crystal, space group, system, measured, method, remark, mean atomic volume [Å3/atom]
B2 NiTi, Pm-3m, under 7.5 GPa pressure, NiTi (P21/m) at ambient pressure: volume = 13.70 Å³/atom (diffraction), DFT (PBE), -, 13
Ge3O8Ti, Cmmm, -, -, AM05+U, doubtful: it relaxed to a cell whose proportions differ from the given one's by over 8%, 10
ZnCdSSe, Pm, -, -, Stillinger-Weber (force field), -, 24
F6KLiV, F-43m, -, -, DFT (PBE), -, 14
Au3Fe, C2/m, -, -, MACE-MPA-0 (machine-learned potential), -, 17
ScAlO3, R32, -, ScAlO3 (Pnma): volume = 9.30 Å³/atom (diffraction), PET-OMAD-S+D3(BJ) (machine-learned potential), -, 10
Cs2ZrBr3I3, R3m, -, -, WC, -, 39
YSc2N3, P-3m1, -, -, DFT (r2SCAN), -, 12
GeS4Se4Sn2Zr, C2, -, -, DFT (r2SCAN), -, 30
AlCoMnTa, F-43m, [110] axis strained uniaxially by -0.75%, -, PW91, -, 13
MnS, P6_3/mmc, -, MnS (F-43m): volume = 21.95 Å³/atom (diffraction), DFT (PBEsol), -, 13
Pb4S4SeSn2Te, Amm2, under biaxial strain of +1% in the (001) plane, -, DFT (PBE), -, 30
Hf2S3Se3Ta, P3m1, under biaxial strain of -2.4% in the (0001) plane, -, PBE+D3(BJ), -, 21
CuNi3In2, P-6m2, -1% biaxial strain in the (0001) plane, -, DFT (PBEsol), -, 15
BaO6PbZr2, Pmm2, under biaxial strain of -3% in the (001) plane, -, DFT (LDA), -, 14
K2NbBiO6, Fm-3m, -, -, DFT (PBE), -, 14
AsNbSi, P4/nmm, -, volume = 16.04 Å³/atom (diffraction), DFT (r2SCAN), -, 16
ordered InP0.8Sb0.2, R3m, -, -, DFT (PBEsol), -, 27
AlLaS8Ta2, Cm, -, -, PET-OMat-S (machine-learned potential), -, 24
AlInPSb, P-4m2, -, -, DFT (PBEsol), -, 27
PdSi2Ti, Pmn2_1, [100] axis strained uniaxially by +1%, -, DFT (PBE), -, 15
Co3Ni3Pd, R3, -, -, PET-OMat-S (machine-learned potential), -, 12
ordered CdSe0.4Te0.6, I-4m2, -, -, bond-order (force field), -, 31
CdHgSSe, P3m1, -1% biaxial strain in the (0001) plane, -, DFT (PBEsol), -, 27
COVW, R3m, -, -, DFT (PBE), -, 11
ordered Ta0.5Nb0.5Se4, P422, -, -, DFT (PBE), -, 23
LiSbZn, P6_3mc, [010] axis strained uniaxially by +2.4%, -, PET-OMat-S (machine-learned potential), -, 21
Cu5In3O4, Cm, under 7.5 GPa pressure, -, DFT (r2SCAN), -, 15
NbSi2Ti, Pmmm, -, -, DFT (LDA), -, 15
rhodochrosite (MnCO3), R-3c, -, "volume = 10.29 Å³/atom (295 K, diffraction)", MACE-MPA-0 (machine-learned potential), -, 11
AlGa2Sb3, I-4m2, -, -, CHGNet 0.3.0 (machine-learned potential), -, 30
CSi7, R3, -, -, DFT (PBEsol), -, 16